With r2SCAN meta-GGA, we obtain for a two-dimensional crystal of ordered Hf0.5Zr0.5Si0.5Ge0.5Te4 an orientationally averaged effective hole mass (harmonic average) of 0.241 m₀.

Calculations on cubic magnesium chromite (Fd-3m) with DFT (PBEsol) (remark: not the ground state) yield an orientationally averaged effective hole mass (harmonic average) of 3.069 m₀ and a largest on-site spin moment of 2.835 μB. Measurements on it find an ordered moment of 2.2 μB (spinel, for Cr).

With SCAN, we obtain for rhombohedral lithium thiogallate (R-3m) an orientationally averaged effective hole mass (harmonic average) of 0.579 m₀.

Calculations on 24R-silicon carbide with vdW-DF yield an orientationally averaged effective hole mass (harmonic average) of 0.651 m₀. In experiments on SiC (alpha, wurtzite, P63mc), the hole mass is 1 m_e (300 K).

Calculations on Zn3InAlO6 (R3m) with DFT-LDA yield an orientationally averaged effective hole mass (harmonic average) of 1.136 m₀.

With WC, we obtain for monoclinic ordered AlP0.75Sb0.25 (Cm) an orientationally averaged effective hole mass (harmonic average) of 0.279 m₀.

With DFT (PBE), we obtain for trigonal ordered Cd0.5Zn0.5S0.75Se0.25 (P3m1) an orientationally averaged effective hole mass (harmonic average) of 0.362 m₀.

Calculations on orthorhombic In4Al2P3As3 (Pmm2) with DFT (PBEsol) yield an orientationally averaged effective hole mass (harmonic average) of 0.130 m₀, a G_VRH of 32.93 GPa and a Young's modulus (Voigt–Reuss–Hill average) of 84.83 GPa.

With mBJ, we obtain for hexagonal ordered W0.5Mo0.5O2 (P-6m2) an orientationally averaged effective hole mass (harmonic average) of 0.669 m₀.

With GLLB-SC, we obtain for SnSi4Ge5 (I-4) an orientationally averaged effective hole mass (harmonic average) of 0.143 m₀.

Calculations on monoclinic BaMgF2Br2 (Cm) (fixed BaMgF2Cl2 cell) with DFT (PBE) (remark: doubtful) yield an orientationally averaged effective hole mass (harmonic average) of 1.048 m₀.

With DFT (PBEsol), we obtain for orthorhombic W2MoO9 (Cmmm) (under uniaxial strain of -2% in the [010] direction) (remark: doubtful: the gap is so narrow that the bands may be inverted) an orientationally averaged effective hole mass (harmonic average) of 1.859 m₀.

Calculations on orthorhombic ordered SrHf0.5Zr0.5O3 (Amm2) with DFT (PBEsol) (remark: doubtful) yield an orientationally averaged effective hole mass (harmonic average) of 1.308 m₀.

Calculations on MgCd2Se3 (P21) (+0.5% uniaxial strain along [010]) with mBJ yield an orientationally averaged effective hole mass (harmonic average) of 0.594 m₀.

With r2SCAN meta-GGA, we obtain for CsPbBrCl2 perovskite (P4/mmm) (under uniaxial strain of +0.75% in the [001] direction) an orientationally averaged effective hole mass (harmonic average) of 0.190 m₀.

With rev-vdW-DF2, we obtain for rhombohedral SnBiScTe4 (R3m) an orientationally averaged effective hole mass (harmonic average) of 0.279 m₀.